DFT results

MgPb4Se4Te (R3m) by hybrid DFT (HSE06) => theoretical minimum direct band gap 0.734 eV
SiO2 (P212121), +0.5% biaxial strain in the (001) plane by hybrid DFT (HSE06) => theoretical minimum direct band gap 7.380 eV; vs observed: unstrained SiO2 (P42/mnm): optical gap 8.75 eV (single crystal, 290 K, optical absorption threshold)
O3PbZr (R-3), +1.5% uniaxial strain along [0001], other dimensions held by GLLB-SC => theoretical minimum direct band gap 5.828 eV
Cl6Cu2InTl (R-3), -0.75% uniaxial strain along [11-20] by GW (G0W0 from r2SCAN) => theoretical minimum direct band gap 2.751 eV
SrGeF (R-3m) by DFT (LDA) => theoretical minimum direct band gap 0.624 eV
CsKSb3 (Fmmm) by hybrid DFT (HSE06) => theoretical minimum direct band gap 0.292 eV
MgHgTe2 (Pmn21), -0.75% uniaxial strain along [010] by PBEsol+D3 => theoretical minimum direct band gap 0.715 eV
As3GaIn3Sb (Amm2) by hybrid DFT (HSE06) => theoretical minimum direct band gap 0.338 eV, directionally averaged hole effective mass (harmonic mean) 0.061 m₀, modulus of rigidity (Hill average) 30.97 GPa, VRH Young's modulus 78.57 GPa, Voigt-Reuss-Hill Poisson ratio ν_VRH 0.268, Vickers hardness predicted by an empirical model 4.677 GPa
As2TeZn (R3m), +1% biaxial strain in the (0001) plane by DFT (LDA) => theoretical minimum direct band gap 0.664 eV
Pb7Se3Te4 (R-3m), -0.8% uniaxial strain along [0001] by hybrid DFT (HSE06) => theoretical minimum direct band gap 1.024 eV
H6Sr2Zn (P-3m1) by M06-SX => theoretical minimum direct band gap 3.169 eV, directionally averaged hole effective mass (harmonic mean) 0.410 m₀
Ga2S2Te (I4_1md), -1% biaxial strain in the (110) plane by AM05 => theoretical minimum direct band gap 2.163 eV
Sn2Mg2SSe3 (P3m1), on the lattice of Pb2Mg2SSe3 by DFT (r2SCAN) => theoretical minimum direct band gap 1.483 eV
ThNI, sheet by hybrid DFT (HSE06) => theoretical minimum direct band gap 3.860 eV
BGaP2 (P-4m2), on the lattice of GaBAs2 by GW (G0W0 from HSE06) => theoretical minimum direct band gap 2.052 eV
As2Cs3Na6O12Sb (I222), +3% shear strain between [010] and [001] by DFT (r2SCAN) => theoretical minimum direct band gap 3.493 eV
SSe7Sn3Zr (P3m1) by HSE06+D3 => theoretical minimum direct band gap 1.681 eV
Al2As2Ca (R-3m), +1.8% shear strain between [1-100] and [11-20] by hybrid DFT (HSE06) => theoretical minimum direct band gap 1.607 eV, E(ε) − E(0) 1.193 meV atom⁻¹, τ_shear 0.916 GPa
LaNa2O4Y (P2/m) by hybrid DFT (HSE06) => theoretical minimum direct band gap 5.713 eV, directionally averaged hole effective mass (harmonic mean) 1.277 m₀
Bi2Ca5O2 (P4/mmm) by TPSSh => theoretical minimum direct band gap 1.268 eV
Ag2GeS2Se2Sr (P1), -1% biaxial strain in the (010) plane by GW (G0W0 from HSE06) => theoretical minimum direct band gap 1.390 eV
Ba2O6PbW (C2/m) by hybrid DFT (HSE06) => theoretical minimum direct band gap 3.030 eV
InLa2O6Sc (P2_1/c), at 6 GPa by hybrid DFT (HSE06) => theoretical minimum direct band gap 5.528 eV
CdZn7O8 (P3m1) by r2SCAN50 => theoretical minimum direct band gap 4.886 eV
O8PtSe2 (C2/m) by hybrid DFT (HSE06) => theoretical minimum direct band gap 3.924 eV
BeS2Se2Zn3 (R3m) by DFT (r2SCAN) => theoretical minimum direct band gap 2.386 eV
Sr2Ca4SeTe5 (C2/m), -2% uniaxial strain along [010] by hybrid DFT (HSE06) => theoretical minimum direct band gap 3.045 eV, directionally averaged hole effective mass (harmonic mean) 0.367 m₀, E(ε) − E(0) 2.421 meV atom⁻¹, uniaxial stress σ (positive in tension) -1.146 GPa
C6H6N4O2 (P-1), at 4 GPa by TASK => theoretical minimum direct band gap 2.842 eV
Zn4SbP3Br4 (Cm) by HSE06+D3(BJ) => theoretical minimum direct band gap 1.178 eV
Br6HfHg3Se2 (P2_1/c) by r2SCAN50 => theoretical minimum direct band gap 5.707 eV
C6H9N3Se2 (P2_1) by DFT (LDA) => theoretical minimum direct band gap 1.151 eV
AlCuMgSe3 (Cm) by B3LYP => theoretical minimum direct band gap 2.348 eV